Within r2SCAN, rhombohedral Rb4ZnAs2 (space group No. 166) is found to have an atomic volume of 41.0 A^3/atom.
Sn2PtS3Se3 (space group P3m1) (at 2 GPa) was studied in LDA, where its atomic volume equals 20.4 A^3/atom.
Within PBEsol, monoclinic ordered Ba0.5Ca0.5AuZn (space group No. 12) is found to have an atomic volume of 23.7 A^3/atom.
monoclinic ordered InSb0.6As0.4 (space group No. 5) was studied in r2SCAN+SOC, where its atomic volume equals 32.4 A^3/atom.
Within LDA, tetragonal Ca2HfS4 (space group No. 139) is found to have an atomic volume of 23.1 A^3/atom.
monoclinic Rb2BaSn2Te4 (space group No. 12) was studied in PBEsol, where its atomic volume equals 38.6 A^3/atom.
cubic calcium indium oxide (space group No. 227) was studied in r2SCAN+D3(BJ), where its atomic volume equals 14.1 A^3/atom.
tetragonal SrZn2 (space group No. 129) was studied in r2SCAN, where its atomic volume equals 24.7 A^3/atom. When SrZn2 (Imma) is measured, the volume is 24.28 Å³/atom (diffraction).